Calculated properties

rhombohedral LiInS2 (lithium indium disulfide) (R-3m) by PBEsol on HSE06 bands+SOC (remark: doubtful) => orientation-averaged electron mobility at 300 K 60.80 cm2/V·s, μn (⊥ c, T = 300 K) 66.19 cm2/V·s, mobility of electrons parallel to the c axis at T = 300 K 50.02 cm2/V·s, hole mobility μh at 300 K (averaged over directions) 14.17 cm2/V·s, μh,ab (300 K) 16.81 cm2/V·s, c-axis μp at 300 K 8.884 cm2/V·s
GaBP2 (P3m1), +2.4% biaxial strain in the (10-10) plane by PBEsol on HSE06 bands+SOC => orientation-averaged electron mobility at 300 K 682.4 cm2/V·s, directionally averaged electron mobility in the plane of the applied strain at T = 300 K 852.6 cm2/V·s, hole mobility μh at 300 K (averaged over directions) 688.0 cm2/V·s, average hole drift mobility in the plane of strain at 300 K 376.0 cm2/V·s, μh,⊥ (⊥ to strained plane, T = 300 K) 1312 cm2/V·s
cubic Sr2AuAs (Fm-3m) by PBEsol on HSE06 bands+SOC => orientation-averaged electron mobility at 300 K 350.6 cm2/V·s, hole mobility μh at 300 K (averaged over directions) 321.2 cm2/V·s
cassiterite (tin(IV) oxide), biaxially strained by +2% in the (100) plane by PBEsol on HSE06 bands+SOC => orientation-averaged electron mobility at 300 K 413.7 cm2/V·s, directionally averaged electron mobility in the plane of the applied strain at T = 300 K 446.5 cm2/V·s, electron mobility μ⊥ (perpendicular to the strained plane, T = 300 K) 348.0 cm2/V·s [experiment: SnO2 (P42/mnm): electron mobility = 250 cm²/(V s) (n-type)]
InAlB2N4 (Pm), -0.75% uniaxial strain along [001] by PBEsol on HSE06 bands+SOC => orientation-averaged electron mobility at 300 K 134.6 cm2/V·s, electron mobility along the stress direction at 300 K 171.1 cm2/V·s, average electron mobility perpendicular to the stress at 300 K 116.3 cm2/V·s
rhombohedral ordered Sr0.5Ca0.5Te (R-3m) by PBEsol on HSE06 bands+SOC => orientation-averaged electron mobility at 300 K 71.95 cm2/V·s, μn (⊥ c, T = 300 K) 71.76 cm2/V·s, mobility of electrons parallel to the c axis at T = 300 K 72.34 cm2/V·s, hole mobility μh at 300 K (averaged over directions) 55.43 cm2/V·s, μh,ab (300 K) 53.31 cm2/V·s, c-axis μp at 300 K 59.66 cm2/V·s
hexagonal YSH (P-6m2) by PBEsol on HSE06 bands+SOC => orientation-averaged electron mobility at 300 K 265.0 cm2/V·s, μn (⊥ c, T = 300 K) 312.4 cm2/V·s, mobility of electrons parallel to the c axis at T = 300 K 170.1 cm2/V·s, directionally averaged electron mobility in the plane of the applied strain at T = 300 K 241.3 cm2/V·s, electron mobility μ⊥ (perpendicular to the strained plane, T = 300 K) 312.4 cm2/V·s, hole mobility μh at 300 K (averaged over directions) 314.4 cm2/V·s
tetragonal BeO (beryllium monoxide) (P42/mnm), biaxially strained by -1.2% in the (001) plane by PBEsol on HSE06 bands+SOC => orientation-averaged electron mobility at 300 K 439.3 cm2/V·s, directionally averaged electron mobility in the plane of the applied strain at T = 300 K 407.2 cm2/V·s, electron mobility μ⊥ (perpendicular to the strained plane, T = 300 K) 503.6 cm2/V·s
orthorhombic GaAl2N3 (Immm), biaxially strained by -0.75% in the (010) plane by PBEsol on HSE06 bands+SOC => orientation-averaged electron mobility at 300 K 516.3 cm2/V·s, directionally averaged electron mobility in the plane of the applied strain at T = 300 K 453.6 cm2/V·s, electron mobility μ⊥ (perpendicular to the strained plane, T = 300 K) 641.8 cm2/V·s, hole mobility μh at 300 K (averaged over directions) 138.3 cm2/V·s, average hole drift mobility in the plane of strain at 300 K 173.8 cm2/V·s, μh,⊥ (⊥ to strained plane, T = 300 K) 67.14 cm2/V·s
MgZnO2 (Cmmm) by PBEsol on HSE06 bands+SOC => orientation-averaged electron mobility at 300 K 273.0 cm2/V·s, directionally averaged electron mobility in the plane of the applied strain at T = 300 K 263.8 cm2/V·s, electron mobility μ⊥ (perpendicular to the strained plane, T = 300 K) 291.6 cm2/V·s
tetragonal MgAl2GeN4 (I-42m) by PBEsol on HSE06 bands+SOC => orientation-averaged electron mobility at 300 K 520.3 cm2/V·s, μn (⊥ c, T = 300 K) 553.3 cm2/V·s, mobility of electrons parallel to the c axis at T = 300 K 454.3 cm2/V·s, directionally averaged electron mobility in the plane of the applied strain at T = 300 K 503.8 cm2/V·s, electron mobility μ⊥ (perpendicular to the strained plane, T = 300 K) 553.3 cm2/V·s
tetragonal InAl2BN4 (P-42m) by PBEsol on HSE06 bands+SOC => orientation-averaged electron mobility at 300 K 768.7 cm2/V·s, μn (⊥ c, T = 300 K) 869.9 cm2/V·s, mobility of electrons parallel to the c axis at T = 300 K 566.2 cm2/V·s, directionally averaged electron mobility in the plane of the applied strain at T = 300 K 869.9 cm2/V·s, electron mobility μ⊥ (perpendicular to the strained plane, T = 300 K) 566.2 cm2/V·s, hole mobility μh at 300 K (averaged over directions) 188.5 cm2/V·s
trigonal CdZn2S2Se (P3m1) by PBEsol on HSE06 bands+SOC => orientation-averaged electron mobility at 300 K 471.3 cm2/V·s, μn (⊥ c, T = 300 K) 461.4 cm2/V·s, mobility of electrons parallel to the c axis at T = 300 K 491.2 cm2/V·s, hole mobility μh at 300 K (averaged over directions) 47.72 cm2/V·s, μh,ab (300 K) 66.71 cm2/V·s, c-axis μp at 300 K 9.742 cm2/V·s
ZnGeN2 (I-42d), +1% biaxial strain in the (001) plane by PBEsol on HSE06 bands+SOC => orientation-averaged electron mobility at 300 K 1084 cm2/V·s, directionally averaged electron mobility in the plane of the applied strain at T = 300 K 1052 cm2/V·s, electron mobility μ⊥ (perpendicular to the strained plane, T = 300 K) 1148 cm2/V·s, hole mobility μh at 300 K (averaged over directions) 111.4 cm2/V·s, average hole drift mobility in the plane of strain at 300 K 82.55 cm2/V·s, μh,⊥ (⊥ to strained plane, T = 300 K) 169.2 cm2/V·s [experiment: ZnGeN2 (phase not stated): electron mobility = 17 cm²/(V s) (298 K, Hall mobility, highest among MOCVD films on sapphire, unintentional n-type 2e18-2e19 cm-3)]
Ba3STe2 (P-3m1) by PBEsol on HSE06 bands+SOC => orientation-averaged electron mobility at 300 K 44.45 cm2/V·s, μn (⊥ c, T = 300 K) 44.72 cm2/V·s, mobility of electrons parallel to the c axis at T = 300 K 43.89 cm2/V·s
trigonal BaCa2P2 (P-3m1) by PBEsol on HSE06 bands+SOC => orientation-averaged electron mobility at 300 K 38.48 cm2/V·s, μn (⊥ c, T = 300 K) 41.62 cm2/V·s, mobility of electrons parallel to the c axis at T = 300 K 32.20 cm2/V·s
ScAl3N4 (Pm) by PBEsol on HSE06 bands+SOC => orientation-averaged electron mobility at 300 K 404.6 cm2/V·s
Ca2SSe (P4/mmm) by PBEsol on HSE06 bands+SOC => orientation-averaged electron mobility at 300 K 66.88 cm2/V·s, μn (⊥ c, T = 300 K) 68.47 cm2/V·s, mobility of electrons parallel to the c axis at T = 300 K 63.70 cm2/V·s, directionally averaged electron mobility in the plane of the applied strain at T = 300 K 68.47 cm2/V·s, electron mobility μ⊥ (perpendicular to the strained plane, T = 300 K) 63.70 cm2/V·s, hole mobility μh at 300 K (averaged over directions) 36.52 cm2/V·s
tetragonal ordered Ge0.125Si0.875 (P-4m2) by PBEsol on HSE06 bands+SOC => orientation-averaged electron mobility at 300 K 853.0 cm2/V·s, μn (⊥ c, T = 300 K) 958.2 cm2/V·s, mobility of electrons parallel to the c axis at T = 300 K 642.6 cm2/V·s, electron mobility along the stress direction at 300 K 642.6 cm2/V·s, average electron mobility perpendicular to the stress at 300 K 958.2 cm2/V·s, hole mobility μh at 300 K (averaged over directions) 763.3 cm2/V·s
AlB2P2As (I-4m2), +1% biaxial strain in the (001) plane by PBEsol on HSE06 bands+SOC (remark: doubtful) => orientation-averaged electron mobility at 300 K 459.4 cm2/V·s, directionally averaged electron mobility in the plane of the applied strain at T = 300 K 674.0 cm2/V·s, hole mobility μh at 300 K (averaged over directions) 990.3 cm2/V·s, average hole drift mobility in the plane of strain at 300 K 1014 cm2/V·s, μh,⊥ (⊥ to strained plane, T = 300 K) 943.4 cm2/V·s
4H-stannic sulfide (P63mc), biaxially strained by +4.5% in the (0001) plane by PBEsol on HSE06 bands+SOC => orientation-averaged electron mobility at 300 K 63.75 cm2/V·s, directionally averaged electron mobility in the plane of the applied strain at T = 300 K 68.99 cm2/V·s, electron mobility μ⊥ (perpendicular to the strained plane, T = 300 K) 53.26 cm2/V·s, hole mobility μh at 300 K (averaged over directions) 26.37 cm2/V·s, average hole drift mobility in the plane of strain at 300 K 8.309 cm2/V·s, μh,⊥ (⊥ to strained plane, T = 300 K) 62.51 cm2/V·s [experiment: unstrained SnS2 (P-3m1): electron mobility = 51.5 cm²/(V s) (295 K, Hall mobility, highest value in a review's table)]
hexagonal NaGeN (P63mc) by PBEsol on HSE06 bands+SOC => orientation-averaged electron mobility at 300 K 100.3 cm2/V·s, μn (⊥ c, T = 300 K) 113.9 cm2/V·s, mobility of electrons parallel to the c axis at T = 300 K 73.22 cm2/V·s, hole mobility μh at 300 K (averaged over directions) 10.20 cm2/V·s, μh,ab (300 K) 3.677 cm2/V·s, c-axis μp at 300 K 23.25 cm2/V·s
NaKTe (F-43m) by PBEsol on HSE06 bands+SOC => orientation-averaged electron mobility at 300 K 65.04 cm2/V·s
tetragonal Ga2AlN3 (I-4m2), biaxially strained by -0.75% in the (110) plane by PBEsol on HSE06 bands+SOC => orientation-averaged electron mobility at 300 K 1313 cm2/V·s, directionally averaged electron mobility in the plane of the applied strain at T = 300 K 1310 cm2/V·s, electron mobility μ⊥ (perpendicular to the strained plane, T = 300 K) 1321 cm2/V·s, hole mobility μh at 300 K (averaged over directions) 84.45 cm2/V·s, average hole drift mobility in the plane of strain at 300 K 86.97 cm2/V·s, μh,⊥ (⊥ to strained plane, T = 300 K) 79.41 cm2/V·s
cubic LiZnP (lithium zinc phosphide) (F-43m) by PBEsol on HSE06 bands+SOC => orientation-averaged electron mobility at 300 K 239.4 cm2/V·s, hole mobility μh at 300 K (averaged over directions) 138.1 cm2/V·s [experiment: electron mobility = 25 cm²/(V s) (1e+16 carriers per cm³, 295 K, Hall mobility, Hall effect), hole mobility = 25 cm²/(V s) (295 K, Hall mobility, van der Pauw Hall effect)]
tetragonal AlN (aluminium nitride) (P42/mnm), -3% [110] uniaxial strain by PBEsol on HSE06 bands+SOC => orientation-averaged electron mobility at 300 K 1065 cm2/V·s, electron mobility along the stress direction at 300 K 1027 cm2/V·s, average electron mobility perpendicular to the stress at 300 K 1084 cm2/V·s, hole mobility μh at 300 K (averaged over directions) 120.6 cm2/V·s, 300 K mobility of holes in the loading direction 231.4 cm2/V·s, average hole mobility perpendicular to the stress at 300 K 65.16 cm2/V·s [experiment: unstrained AlN (P63mc): electron mobility = 426 cm²/(V s), hole mobility = 14 cm²/(V s) (298 K)]
orthorhombic Ga2S3 (digallium trisulfide) (Imm2), biaxially strained by +0.5% in the (001) plane by PBEsol on HSE06 bands+SOC => orientation-averaged electron mobility at 300 K 222.2 cm2/V·s, directionally averaged electron mobility in the plane of the applied strain at T = 300 K 217.5 cm2/V·s, electron mobility μ⊥ (perpendicular to the strained plane, T = 300 K) 231.5 cm2/V·s, hole mobility μh at 300 K (averaged over directions) 12.33 cm2/V·s, average hole drift mobility in the plane of strain at 300 K 15.06 cm2/V·s, μh,⊥ (⊥ to strained plane, T = 300 K) 6.865 cm2/V·s [experiment: Ga2S3 (β, P63mc): electron mobility = 30 cm²/(V s) (300 K, n-type)]
orthorhombic Sc2S2Te (Immm) by PBEsol on HSE06 bands+SOC => orientation-averaged electron mobility at 300 K 56.14 cm2/V·s, directionally averaged electron mobility in the plane of the applied strain at T = 300 K 63.61 cm2/V·s, electron mobility μ⊥ (perpendicular to the strained plane, T = 300 K) 41.19 cm2/V·s, hole mobility μh at 300 K (averaged over directions) 148.2 cm2/V·s, average hole drift mobility in the plane of strain at 300 K 90.45 cm2/V·s, μh,⊥ (⊥ to strained plane, T = 300 K) 263.7 cm2/V·s
AlBP2 (R3m), at 4.5 GPa by PBEsol on HSE06 bands+SOC (remark: doubtful) => orientation-averaged electron mobility at 300 K 561.2 cm2/V·s, μn (⊥ c, T = 300 K) 476.6 cm2/V·s, mobility of electrons parallel to the c axis at T = 300 K 730.3 cm2/V·s, hole mobility μh at 300 K (averaged over directions) 338.1 cm2/V·s, μh,ab (300 K) 454.7 cm2/V·s, c-axis μp at 300 K 105.0 cm2/V·s
HfSnO4 (Cmmm), +1% biaxial strain in the (001) plane by PBEsol on HSE06 bands+SOC => orientation-averaged electron mobility at 300 K 192.1 cm2/V·s, directionally averaged electron mobility in the plane of the applied strain at T = 300 K 181.3 cm2/V·s, electron mobility μ⊥ (perpendicular to the strained plane, T = 300 K) 213.7 cm2/V·s
wurtzite Si0.5Ge0.5, pressure: 6 GPa by PBEsol on HSE06 bands+SOC => orientation-averaged electron mobility at 300 K 642.2 cm2/V·s, μn (⊥ c, T = 300 K) 874.2 cm2/V·s, mobility of electrons parallel to the c axis at T = 300 K 178.2 cm2/V·s
rhombohedral ordered Sr0.5Ca0.5S (R-3m), biaxially strained by +3% in the (10-10) plane by PBEsol on HSE06 bands+SOC => orientation-averaged electron mobility at 300 K 51.34 cm2/V·s, directionally averaged electron mobility in the plane of the applied strain at T = 300 K 51.48 cm2/V·s, electron mobility μ⊥ (perpendicular to the strained plane, T = 300 K) 51.07 cm2/V·s